Simulation summary

orthorhombic Pd1 Si1 Zr1 (Pnma), at 2 GPa by r2SCAN meta-GGA -> lattice constant a 6.607 Å, lattice constant b 3.885 Å, lattice constant c 7.586 Å, density 7.700 g/cm³, mean distance to the nearest neighbour 2.568 Å, shortest distance from Si to its first shell of neighbours 2.476 Å; vs experimental value: Pd1 Si1 Zr1 (Pnma): a = 6.59, b = 3.89, c = 7.57 Å (quoted from experiment, on the paper's own axes)
monoclinic Nb2 Pd1 Ta8 (C2/m) by r2SCAN meta-GGA -> volume 18 Å³/atom
tetragonal Cd1 Se5 Sn4 (I4/m), +1.5% biaxial strain parallel to (001), zero out-of-plane strain by r2SCAN meta-GGA (remark: doubtful: the cells may differ in a second way, such as a distortion that only some of them made, so their differences needn't come from the stated change) -> energy relative to the unstrained cell 6.379 meV/atom, mean in-plane stress, positive in tension 1.804 GPa
trigonal Hf2 S2 Se8 Sn3 (P3m1) by SevenNet-l3i5+D3(BJ) (machine-learned potential) -> volume 25 Å³/atom
Ga2SnTe (I-42d), +3% uniaxial strain along [100] by DFT (PBEsol) -> calculated band gap 0.0 eV
orthorhombic As2 Hg1 Sn1 (Fdd2) by SevenNet-0 (machine-learned potential) -> volume 30 Å³/atom
tetragonal Hf5 Se4 (I4/m) by PET-OMat-S (machine-learned potential) -> bulk modulus 89 GPa
orthorhombic As1 Cu2 P1 Sc4 Se4 (C222) by PET-OMAD-S (machine-learned potential) -> lowest optical phonon at the zone centre (negative if imaginary) 23.55 cm⁻¹
trigonal Nb1 Se6 Ta1 Te2 W2 (P3m1) by r2SCAN+rVV10 -> density 8.388 g/cm³, mean distance to the nearest neighbour 2.604 Å, lattice constant a 3.469 Å, lattice constant c 52.05 Å, mean distance from the W site to its 6 nearest neighbours 2.562 Å
Hf5Zr3N8 (P2/m), -0.75% biaxial strain in the (001) plane by r2SCAN meta-GGA -> volume 12 Å³/atom
rhombohedral H6 Ti1 Zn1 (R-3m) by PET-MAD-S 1.6 (machine-learned potential) -> energy of formation 0.3 eV/atom
orthorhombic CrB (chromium monoboride) (Cmcm) by DFT-LDA -> calculated band gap 0.0 eV; vs experimental value: band gap 0 eV (orthorhombic, Bf type, metallic, no gap)
Lu2Cu2SrPbS6 (Amm2) by DFT (PBEsol) -> lowest optical phonon at the zone centre (negative if imaginary) 29.85 cm⁻¹, mean electronic relative permittivity 8.722, long-wavelength refractive index (mean over directions) 2.953
orthorhombic Fe1 Hf2 Pb1 (Cmcm) by MACE-MPA-0 (machine-learned potential) -> shear modulus (Hill average) 40.85 GPa, Young's modulus (Hill average) 107.2 GPa, Poisson's ratio (Hill average) 0.312, longitudinal speed of sound in a polycrystal 3.386 km/s, transverse speed of sound in a polycrystal 1.770 km/s, elastic Debye temperature 218.1 K
monoclinic N6 Sc1 Ti5 (C2/m), at 4 GPa by WC -> density of states within about 0.4 eV of the Fermi level 0.378 states/eV per atom
monoclinic O8 Pb5 Sr3 (Cm) by HSE06 hybrid DFT -> volume 18 Å³/atom
FePtSe4 (P21/c) by DFT (PBEsol) (remark: doubtful) -> elastic Debye temperature 343.6 K
PuIn3 (Pm-3m) by DFT (PBEsol) (remark: doubtful: the result may have an error that comes from the set-up or the analysis) -> largest spin moment on one atom 5.216 μB
AlVO4 (Cmcm) by r2SCAN meta-GGA -> hole mass (harmonic mean over directions) 1.935 m_e
cubic Kr (krypton) (Fm-3m), at 2 GPa by DFT-LDA -> calculated smallest direct gap 7.040 eV; vs experimental value: Kr (solid, Fm-3m) at ambient pressure: band gap 11.6 eV (single crystal)
tetragonal O7 Sn1 Sr3 Ti1 (I4mm) by HSEsol -> mean electron mass 0.63 m_e
trigonal Ga2 N3 P3 Sb4 (P3m1) by HSE06 hybrid DFT -> volume 20 Å³/atom
tetragonal Co6 Pd1 Pt1 (P4/mmm), uniaxial strain ∥ [110]: +1.2% by r2SCAN-L -> net moment 1.4 μB/atom
monoclinic Ni7 Zr2 (C2/m) by DFT (PBEsol) -> density of states within about 0.2 eV of the Fermi level 0.853 states/eV per atom
Pb3Sn2Se2Te3 (C2/m) by HSE06 hybrid DFT -> volume 31 Å³/atom
orthorhombic Lu1 O1 P1 V1 (Pmma), -1% isotropic strain within the (100) plane by DFT (PBEsol) -> net moment 0.0 μB/atom
tetragonal Ni2 Pt5 Ru1 Ti2 (P4/mmm) by N12 -> calculated band gap 0.0 eV
Ti15Al6Bi2As (Fmmm) by HSE06 hybrid DFT -> calculated band gap 0.0 eV
CrMnPt6 (P4/mmm), -1% biaxial strain in the (110) plane by r2SCAN meta-GGA (remark: doubtful) -> energy relative to the unstrained cell 3.260 meV/atom
orthorhombic In5 P1 Sb4 (Cmmm), at 1 GPa by MS-PBEl -> calculated band gap 0.0 eV
orthorhombic Ag7 Cu1 (Fmmm) by DFT (PBEsol) -> volume 16 Å³/atom
BaSr2Hg4 (Immm), -4.5% biaxial strain in the (001) plane, other dimensions held by r2SCAN meta-GGA -> mean distance to the nearest neighbour 3.115 Å, shortest distance from Ba to its first shell of neighbours 3.485 Å, longest distance from Ba to its first shell of neighbours 3.803 Å